Experimentally, Fe (Im-3m) has a Young's modulus of 212 GPa (polycrystal, 293 K, flexural resonance). Experimentally, Fe (bcc, Im-3m) has a shear modulus of 81.6 GPa. Calculations on Fe [I4̄3m] with DFT-r2SCAN yield a shear modulus of 68 GPa and a Young's modulus of 181 GPa.
Calculations on Ir₅Mn₃ [Cmmm] with DFT-r2SCAN yield an energy of formation of -0.33 eV per atom.
With diffusion Monte Carlo on cohesion (with LDA's fixed nodes, against r2SCAN+rVV10), we obtain for zinc blende BeTe a correction by diffusion Monte Carlo to the cohesive energy of -0.26 eV per atom.
Calculations on Sb2TeSe2 [C2/m] with rev-vdW-DF2 yield an energy of formation of -0.20 eV per atom.